LaBiO$_{3}$ (space group No. 161), at 5 GPa / PBEsol / elastic constant C33 89.82 GPa / elastic constant C44 24.26 GPa / Poisson's ratio (Hill average) 0.386 / longitudinal speed of sound in a polycrystal 3.951 km/s / transverse speed of sound in a polycrystal 1.701 km/s / elastic Debye temperature 229.5 K
InCl2 (space group Pnna) / PBEsol / density 3.360 g/cm³ / mean distance to the nearest neighbour 2.511 Å / lattice constant a 7.561 Å / lattice constant b 9.862 Å / lattice constant c 9.846 Å / mean distance from the In site to its first shell of neighbours 2.961 Å [measured: InCl2 (phase not stated): density = 3.655 g/cm³ (298 K)]
Ni$_{2}$Co$_{2}$GeSi$_{3}$ (space group No. 6), +2.4% biaxial strain in the (001) plane / WC / volume 12.4 Å³ per atom
Ti$_{5}$CN$_{4}$ (space group No. 166), on the lattice of Zr5CN4 / r²SCAN / density of states within about 0.2 eV of the Fermi level 0.564 states/eV per atom
InHgO$_{2}$ (space group No. 99) / PBE+D3(BJ) / density 8.858 g/cm³ / mean distance to the nearest neighbour 2.216 Å / lattice constant a 4.072 Å / lattice constant c 3.927 Å / mean distance from the Hg site to its 4 nearest neighbours 2.409 Å
3C-SiC (space group F-43m), -1.2% uniaxial strain along [001] / MACE-MPA-0 (machine-learned potential) / volume 10.5 Å³ per atom [measured: unstrained SiC (F-43m): volume = 10.35 Å³/atom (diffraction)]
AgMn (space group No. 166) / LDA (VWN) (remark: not the ground state) / net moment 1.84 μB per atom
ScBi2FeO6 (space group R3) / PET-OMat-S (machine-learned potential) / shear modulus (Hill average) 48.40 GPa / Young's modulus (Hill average) 125.6 GPa / elastic constant C11 205.8 GPa / elastic constant C12 104.9 GPa / elastic constant C13 50.50 GPa / elastic constant C33 141.0 GPa
MnTiCl6, sheet, -2.4% biaxial strain in its plane / PBE+D2 / net moment 0.62 μB per atom
NiPtRu$_{6}$Si$_{4}$ (space group No. 6) / r²SCAN (remark: doubtful: it includes the strain energy of another functional's geometry) / energy of formation -0.42 eV per atom
ZrHfGe$_{2}$O$_{8}$ (space group No. 3), +1% biaxial strain in the (100) plane / PET-MAD-S 1.6 (machine-learned potential) / energy relative to the unstrained cell 1.753 meV/atom / mean in-plane stress, positive in tension 2.279 GPa
BiTaK$_{2}$O$_{6}$ (space group No. 225), on the lattice of K2TaNbO6 / PBEsol (remark: without LO-TO splitting) / top optical phonon 919 cm⁻¹
Hg$_{3}$MgGe$_{2}$Se$_{8}$ (space group No. 5) / PBEsol+D3(BJ) / volume 25.0 Å³ per atom
In$_{2}$GaAlO$_{6}$ (space group R3), +2.4% (0001) biaxial strain / LDA / calculated smallest direct gap 1.615 eV
ordered NiSi$_{0.25}$Ge$_{0.75}$ (space group No. 6), -1% biaxial strain in the (001) plane / PET-OMAD-S (machine-learned potential) / volume 12.7 Å³ per atom
Nb$_{5}$TaN$_{6}$ (space group No. 156) / r²SCAN / volume 13.1 Å³ per atom
TaSbO$_{5}$ (space group No. 107) / PBEsol / volume 18.6 Å³ per atom
ordered Sn$_{0.5}$Si$_{0.5}$O$_{2}$ (space group No. 9), +2.4% uniaxial strain along [010], other dimensions held / r²SCAN / mean distance to the nearest neighbour 1.671 Å / shortest distance from Si to its first shell of neighbours 1.608 Å / longest distance from Si to its first shell of neighbours 1.641 Å
Mn$_{2}$PCl (space group No. 99), on the lattice of Mn2AsCl / rev-vdW-DF2 / mean distance to the nearest neighbour 2.367 Å / mean distance from the P site to its 4 nearest neighbours 2.346 Å
SnAuMg (space group No. 216), on the lattice of MgCuSn / PBEsol / bulk modulus 143 GPa
lithium metaarsenite (space group No. 99) / rev-vdW-DF2 / energy of formation -1.45 eV per atom
L10 FePt (space group No. 123), at 6 GPa / PBE / net moment 0.00 μB per atom [measured: FePt (P4/mmm) at ambient pressure: net moment = 1.7 μB/atom]
La2LuYO6 (space group Pm) / PBEsol / energy of formation -3.50 eV per atom
GaInSbAs$_{3}$ (space group No. 156) / PBE / density 5.119 g/cm³ / mean distance to the nearest neighbour 2.630 Å / lattice constant a 4.603 Å / lattice constant c 9.390 Å / mean distance from the Sb site to its 4 nearest neighbours 2.665 Å
rock-salt tantalum(IV) carbide (space group No. 225) / PBE / density of states within about 0.2 eV of the Fermi level 0.307 states/eV per atom / mean Fermi velocity 9.925 10⁵ m/s / shear modulus (Hill average) 225.4 GPa / Young's modulus (Hill average) 550.7 GPa / elastic constant C11 733.3 GPa / elastic constant C12 127.3 GPa [measured: shear modulus = 220 GPa (B1, 300 K), Young's modulus = 560 GPa, C11 = 595 GPa (B1, single crystal, ultrasonics), C12 = 150 GPa (B1, single crystal, neutron data)]
Mo$_{5}$Nb$_{2}$ (space group No. 69), +1% uniaxial strain along [100] / PBEsol / density of states within about 0.2 eV of the Fermi level 0.533 states/eV per atom / energy relative to the unstrained cell 1.564 meV/atom / uniaxial stress, positive in tension 3.460 GPa
ordered ZnS$_{0.5}$Se$_{0.5}$ (space group No. 115), -1.5% uniaxial strain along [100], other dimensions held / Stillinger-Weber (force field) / energy relative to the unstrained cell 1.891 meV/atom / uniaxial stress, positive in tension -1.998 GPa
karrooite (MgTi2O5) (space group Cmcm), +1% biaxial strain in the (100) plane / r²SCAN / volume 11.5 Å³ per atom [measured: unstrained MgTi2O5 (Cmcm): volume = 11.37 Å³/atom (diffraction)]
Ga$_{2}$MnMgAs$_{2}$ (space group No. 62) / PBE / lattice constant a 15.23 Å / lattice constant b 3.495 Å / lattice constant c 8.280 Å
Ge$_{2}$ScSbTe$_{5}$ (space group No. 160) / rev-vdW-DF2 / elastic constant C44 10.60 GPa
germanium(II) sulfide, atomically thin sheet / LAK / hole mass (harmonic mean over directions) 0.473 m_e
strontium lanthanum gallate (space group No. 107) / GW (G₀W₀@PBE) / calculated smallest direct gap 5.446 eV